UPb (I41/amd): theory against experiment

Density. Calculations give 14.51 g/cm³ with DFT-PBEsol and 12.59 g/cm³ with DFT (r2SCAN). Experiment gives 13.27 g/cm³ (tetragonal, related to α-ThSi2, X-ray density, X-ray powder diffraction).

Lattice constant a. Calculations give 4.503 Å with DFT-PBEsol. Experiment gives 4.579 Å (diffraction).

Volume. Calculations give 26.92 Å³/atom with DFT (r2SCAN), 24.7 Å³/atom with DFT (LDA), 27.3 Å³/atom with PET-OMat-S (machine-learned potential) and 25.48 Å³/atom with DFT-PBEsol. Experiment gives 27.57 Å³/atom (diffraction).